Calculated properties

Calculations on CsTi3Bi5 [P6/mmm, #191] with DFT (PBEsol) yield an average volume per atom of 29.9 A^3/atom.

With DFT (PBE), we obtain for europium digermanide (EuGe2) [P-3m1, #164] an average volume per atom of 24.0 A^3/atom.

Calculations on CaBe2AsP [Pnma, #62] with r2SCAN meta-GGA yield an average volume per atom of 16.3 A^3/atom.

Calculations on Fe2ThUO6 [Pmc21] with r2SCAN+U yield an average volume per atom of 12.4 A^3/atom.

Calculations on LiFe2TaO6 [Fdd2, #43] with r2SCAN+U yield an average volume per atom of 10.9 A^3/atom.

With DFT (PBE), we obtain for GaVWO6 [P42nm, #102] an average volume per atom of 10.7 A^3/atom.

With r2SCAN meta-GGA, we obtain for BaPd2As2 [C2/m] an average volume per atom of 21.4 A^3/atom.

Calculations on NaPtCd2 [Fm-3m, #225] with r2SCAN meta-GGA yield an average volume per atom of 18.6 A^3/atom.

With HSE06 hybrid DFT, we obtain for Mg3Al2P4 [I222] an average volume per atom of 21.9 A^3/atom.

Calculations on silver orthovanadate (Ag3VO4) [P1, #1] with r2SCAN meta-GGA yield an average volume per atom of 15.1 A^3/atom. As measured, Ag3VO4 (C2/c) has a volume of 14.55 Å³/atom (153 K, diffraction).

With r2SCAN meta-GGA, we obtain for Fe7Pd5 [P4/mmm, #123] an average volume per atom of 13.4 A^3/atom.

Calculations on orthorhombic yttrium chromite with r2SCAN meta-GGA yield an average volume per atom of 10.9 A^3/atom.

Calculations on GdBe2 [Fd-3m, #227] with r2SCAN+rVV10 yield an average volume per atom of 15.2 A^3/atom.

Calculations on ScZrPt2 [Fm-3m, #225] with r2SCAN meta-GGA yield an average volume per atom of 18.2 A^3/atom.

Calculations on Hf6PtAs2 [P-62m, #189] with r2SCAN meta-GGA yield an average volume per atom of 19.4 A^3/atom.

With rev-vdW-DF2, we obtain for NaAs4O6Br [P6mm] an average volume per atom of 18.4 A^3/atom. Experiment gives NaAs4O6Br (Pnma) a volume of 16.65 Å³/atom (diffraction).

Calculations on Ta2VO3 [Imma, #74] with DFT (PBE) yield an average volume per atom of 11.9 A^3/atom.

With r2SCAN meta-GGA, we obtain for SmCrC2 [Amm2, #38] an average volume per atom of 13.5 A^3/atom.

With r2SCAN+U, we obtain for Sr2FeO2(CO3) [Amm2] an average volume per atom of 13.7 A^3/atom.

Calculations on SrCoF5 [C2/c, #15] with r2SCAN+U yield an average volume per atom of 15.8 A^3/atom.

With r2SCAN meta-GGA, we obtain for CuInSnS4 [Imma, #74] an average volume per atom of 20.8 A^3/atom.

With DFT (PBE), we obtain for TiNb2 [I4/mmm] an average volume per atom of 17.8 A^3/atom.

With r2SCAN meta-GGA, we obtain for Cs2MnRhH6 [C2/m, #12] an average volume per atom of 17.9 A^3/atom.

With r2SCAN meta-GGA, we obtain for NaYTe2 [R-3m, #166] an average volume per atom of 31.8 A^3/atom.